Calculations on CsNO3 (cesium nitrate) [Pmmn, #59] with r2SCAN yield a unit-cell parameter a of 5.590 Å, a b of 6.172 Å, a lattice parameter c of 5.086 Å, a calculated density of 3.688 g/cm^3, an average nearest-neighbor distance of 1.638 Å and a minimum first-shell distance around N of 1.254 Å. Experimentally, CsNO3 (α) has a density of 3.685 g/cm³ (293 K).
Calculations on AgCuCdSiTe4 [I-4, #82] with r2SCAN yield a unit-cell parameter a of 6.264 Å, a lattice parameter c of 12.11 Å, a calculated density of 5.750 g/cm^3 and an average nearest-neighbor distance of 2.620 Å.
With r2SCAN, we obtain for AgAu2TeSe3Br [Cm] a unit-cell parameter a of 9.562 Å, a b of 8.299 Å, a lattice parameter c of 5.694 Å, a calculated density of 7.011 g/cm^3, an average nearest-neighbor distance of 2.534 Å and a cell angle beta (conventional cell) of 97.32 deg.
With r2SCAN, we obtain for BaPdSe [Cmcm, #63] a unit-cell parameter a of 4.529 Å, a b of 7.841 Å, a lattice parameter c of 8.691 Å, a calculated density of 6.946 g/cm^3, an average nearest-neighbor distance of 2.875 Å and a mean interatomic distance between selenium and its 3 nearest neighbouring atoms of 2.614 Å.
With r2SCAN, we obtain for ordered InTa0.5Nb0.5O4 [P2, #3] ((010)-plane biaxial strain: +0.75%) a unit-cell parameter a of 4.886 Å, a b of 5.753 Å, a lattice parameter c of 5.201 Å, a calculated density of 7.174 g/cm^3, an average nearest-neighbor distance of 1.963 Å and a minimum first-shell distance around Ta of 1.898 Å.
Calculations on RbYS2 [R-3m, #166] (under 2 GPa pressure) with PBEsol yield a unit-cell parameter a of 3.967 Å, a lattice parameter c of 22.38 Å, a calculated density of 3.897 g/cm^3, an average nearest-neighbor distance of 2.845 Å, a minimum first-shell distance around S of 2.720 Å and a longest S bond length in the first coordination shell of 2.720 Å. As measured, RbYS2 (R-3m) at ambient pressure has a = 4.044, c = 22.827 Å (302 K, diffraction).
With HSE06, we obtain for Sr2PtH4 [I4/mmm] (-2% biaxial strain in the (001) plane) a unit-cell parameter a of 3.760 Å, a lattice parameter c of 14.20 Å, a calculated density of 6.193 g/cm^3, an average nearest-neighbor distance of 2.082 Å, a minimum first-shell distance around Sr of 2.405 Å and a longest Sr bond length in the first coordination shell of 2.688 Å.
With rVV10, we obtain for AsFCl2 [Cm, #8] a unit-cell parameter a of 6.028 Å, a b of 10.60 Å, a lattice parameter c of 4.195 Å, a calculated density of 2.759 g/cm^3, an average nearest-neighbor distance of 2.033 Å and a cell angle beta (conventional cell) of 132.3 deg.
With r²SCAN+D3(BJ), we obtain for ZrSe3 (zirconium triselenide) [P21/m, #11] a unit-cell parameter a of 5.428 Å, a b of 3.759 Å, a lattice parameter c of 9.478 Å, a calculated density of 5.684 g/cm^3, an average nearest-neighbor distance of 2.539 Å and a cell angle beta (conventional cell) of 97.47 deg. As measured, ZrSe3 (P21/m) has a = 5.411, b = 3.749, c = 9.44 Å (on the paper's own axes).
With HSE06, we obtain for Ga5AlP4As2 [P3m1, #156] (+1% uniaxial deformation along [11-20]) a unit-cell parameter a of 3.913 Å, a lattice parameter c of 19.47 Å, a calculated density of 4.149 g/cm^3, an average nearest-neighbor distance of 2.350 Å, a minimum first-shell distance around Al of 2.405 Å and a longest Al bond length in the first coordination shell of 2.526 Å.
Calculations on ordered Cd0.2Hg0.8Te [I-4, #82] with r2SCAN yield a unit-cell parameter a of 10.39 Å, a lattice parameter c of 6.570 Å, a calculated density of 7.271 g/cm^3 and an average nearest-neighbor distance of 2.843 Å.
With r2SCAN, we obtain for SrNiF6 [R-3m, #166] a unit-cell parameter a of 7.105 Å, a lattice parameter c of 6.626 Å, a calculated density of 4.476 g/cm^3 and an average nearest-neighbor distance of 1.884 Å. Experiment gives it a = 7.074, c = 6.656 Å (diffraction).